Simulation summary

Within GGA-PBEsol, Cu₂O [P4₂/nnm] (biaxially strained by +0.8% in the (001) plane) is found to have a calculated widest gap near the Fermi level of 0.489 eV and a calculated gap between filled and empty levels of 0.489 eV. As measured, unstrained Cu2O (phase not stated) has a band gap of 2.0 eV (direct, approximate value). Within GGA-PBEsol, a Si substitutional on Hf in monoclinic HfO₂ (sublattice concentration 1/8) is found to have a calculated widest gap near the Fermi level of 4.241 eV and a calculated gap between filled and empty levels of 4.241 eV. As measured, undoped HfO2 (monoclinic, P21/c) has a band gap of 5.8 eV. A Sn substitutional on Ti (site 1 of 2) in Ti₂SrBaO₆ [R3m] (sublattice concentration 1/6) was studied in PBE0, where its calculated widest gap near the Fermi level equals 4.289 eV and its calculated gap between filled and empty levels equals 4.289 eV. As measured, Ba0.5Sr0.5TiO3 (alloy, Pm-3m) has an optical gap of 3.05 eV (film, spin-coated at 5500 rpm on Si(100), annealed 850 C, reflectance Tauc plot). Within r²SCAN+D3(BJ)-ATM, a Ti substitutional on vanadium in sulvanite VCu₃S₄ [P-43m] (sublattice concentration 1/4) is found to have a calculated widest gap near the Fermi level of 1.202 eV and a calculated gap between filled and empty levels of 0.000 eV. As measured, undoped VCu3S4 (P-43m) has an optical gap of 1.3 eV (at an unstated temperature, by infrared absorption). A P substitutional on O (next to 1 Si) in SnMg₄SiO₈ [F-43m] (12.5% P-doped) was studied in mBJ (remark: doubtful), where its calculated widest gap near the Fermi level equals 0.653 eV. An Al substitutional on Zn (site 2 of 4) in Zn₂MgO₃ [Cm] (sublattice concentration 1/12) was studied in PBE+D3(BJ), where its calculated widest gap near the Fermi level equals 1.283 eV and its calculated gap between filled and empty levels equals 0.000 eV. In the lab, Zn2MgO3 (alloy, P63mc) shows a band gap of 3.99 eV (film, optical transmission). Within GGA-PBE, a Br substitutional on Se (site 1 of 2) in Zn₃SSeTe [P3m1] (sublattice concentration 1/6) is found to have a calculated widest gap near the Fermi level of 0.328 eV and a calculated gap between filled and empty levels of 0.000 eV. rhombohedral TiBaO₃ [R3m] was studied in GGA-PBE, where its calculated widest gap near the Fermi level equals 2.625 eV and its calculated gap between filled and empty levels equals 2.625 eV. Experiment gives TiBaO3 (P4mm) a band gap of 3.2 eV (undoped). Within HSE06@PBE, orthorhombic CaCl2 [Pnnm] is found to have a calculated widest gap near the Fermi level of 7.116 eV and a calculated gap between filled and empty levels of 7.116 eV. Experiment gives it a band gap of 10.5 eV (single crystal, XPS and quantum yield). Mg substituting for In in YInAlGaO6 [R3] (1 in 4) was studied in HSEsol, where its calculated widest gap near the Fermi level equals 4.463 eV, its calculated gap between filled and empty levels equals 0.114 eV, its net spin moment of the cell equals 1 μB and its largest spin moment on one atom equals 0.109 μB. Within vdW-DF-cx, a neutral missing S atom (site 2 of 4) in W₃MoS₈ [Imm2] (cell size N_atoms = 24) is found to have a calculated widest gap near the Fermi level of 0.400 eV and a calculated gap between filled and empty levels of 0.400 eV. In the lab, Mo0.25W0.75S2 (alloy, P63/mmc) shows a band gap of 2.27 eV (1 layer, 300 K, scanning tunnelling spectroscopy). Within HSE, a neutral missing La atom (7-fold site) in Ti₂La₂SiO₉ [C2/m] (cell size N_atoms = 28) (remark: doubtful) is found to have a calculated widest gap near the Fermi level of 1.784 eV. Within LDA, a Zr substitutional on In in In₂Sc₃N₅ [C2/m] (sublattice concentration 1/6) is found to have a calculated widest gap near the Fermi level of 0.956 eV and a calculated gap between filled and empty levels of 0.000 eV. ZrHf₃O₈ [P-4m2] was studied in revPBE, where its calculated widest gap near the Fermi level equals 4.317 eV and its calculated gap between filled and empty levels equals 4.317 eV. A neutral interstitial F atom in rock-salt PbSe (cell size N_atoms = 32) was studied in revTPSS, where its calculated widest gap near the Fermi level equals 0.475 eV and its calculated gap between filled and empty levels equals 0.000 eV. As measured, undoped PbSe (halite, Fm-3m) has a band gap of 0.26 eV (298 K). Within HSE, a neutral interstitial Ar atom in ReO3-type WO₃ (cell size N_atoms = 32) is found to have a calculated widest gap near the Fermi level of 1.448 eV and a calculated gap between filled and empty levels of 1.448 eV. In the lab, undoped WO3 (monoclinic, P21/c) shows a band gap of 2.8 eV.